DFT results

r2SCAN meta-GGA gives NiAu$_5$ in Cmmm a V/N of 16.4 A^3/atom.
r2SCAN meta-GGA predicts that Zr$_5$Si$_2$As$_2$ in Cmce has a V/N of 19.1 A^3/atom.
r2SCAN meta-GGA gives Li$_2$TcF$_6$ in P$\bar{3}$1m a V/N of 10.4 A^3/atom.
r2SCAN meta-GGA gives Zr$_3$GeP in Cmcm a V/N of 20.1 A^3/atom.
r2SCAN meta-GGA gives Sc$_5$Pt$_6$In in Immm a V/N of 17.7 A^3/atom.
r2SCAN+rVV10 predicts that Ba$_2$GaPuS$_5$ in Cmc2$_1$ has a V/N of 26.5 A^3/atom.
r2SCAN+U+rVV10 gives PbMnVCl6 in P-31c a V/N of 25.0 A^3/atom.
r2SCAN meta-GGA gives BaNiHfS$_3$ in P2$_1$/m a V/N of 21.4 A^3/atom.
r2SCAN+rVV10 gives Ba6P2BrCl3 in C2/m a V/N of 33.7 A^3/atom.
r2SCAN+U gives CrTiO$_3$ in P1 a V/N of 10.2 A^3/atom.
r2SCAN meta-GGA gives La6Ru2Ir in C2/m a V/N of 28.6 A^3/atom.
r2SCAN+rVV10 gives CsScUS$_5$ in Cmcm a V/N of 25.7 A^3/atom.
r2SCAN meta-GGA gives La2ZrN2S2 in I4/mmm a V/N of 19.2 A^3/atom.
r2SCAN meta-GGA gives Rb$_2$GeB$_4$O$_9$ in P2$_1$ a V/N of 13.6 A^3/atom. In experiments on it, the volume is 13.58 Å³/atom (293 K, diffraction).
r2SCAN meta-GGA predicts that Hf$_2$SnB in P6$_3$/mmc has a V/N of 18.6 A^3/atom.
r2SCAN meta-GGA predicts that Na$_4$Al$_3$Si$_9$O$_{24}$Cl in P1 has a V/N of 13.3 A^3/atom.
r2SCAN meta-GGA gives Ba$_2$RuIrO$_6$ in R$\bar{3}$m a V/N of 13.8 A^3/atom.
r2SCAN meta-GGA predicts that KNaF$_2$ in R$\bar{3}$m has a V/N of 15.2 A^3/atom.
r2SCAN meta-GGA gives CuFeIrS$_4$ in Imma a V/N of 16.5 A^3/atom.
r2SCAN+rVV10 predicts that BaPb$_2$Sn$_3$Te$_6$ in C2/m has a V/N of 34.6 A^3/atom.
r2SCAN meta-GGA gives La$_2$CoPdC in P4/mmm a V/N of 20.6 A^3/atom.
r2SCAN meta-GGA gives MgHfCo2 in P4/mmm a V/N of 14.6 A^3/atom.
r2SCAN meta-GGA gives MgCu$_2$Zn$_9$ in P6/mmm a V/N of 14.3 A^3/atom.
r2SCAN meta-GGA gives YFe$_4$Si$_2$ in Pnnm a V/N of 14.2 A^3/atom.